Computed values

Compound  Symmetry  Theory  Volume [Å³/atom]  expt.
Pu$_2$Pt$_3$  Cmce  r2SCAN meta-GGA  21  -
Zr$_3$BiN  Pm$\bar{3}$m  r2SCAN meta-GGA  19  -
CaMg$_4$Au$_2$  P4$_2$/mnm  r2SCAN meta-GGA  22  -
YBi$_2$Cu$_2$O$_4$Se$_2$  I4/mmm  r2SCAN+rVV10  17  volume 16.58 Å³/atom (diffraction)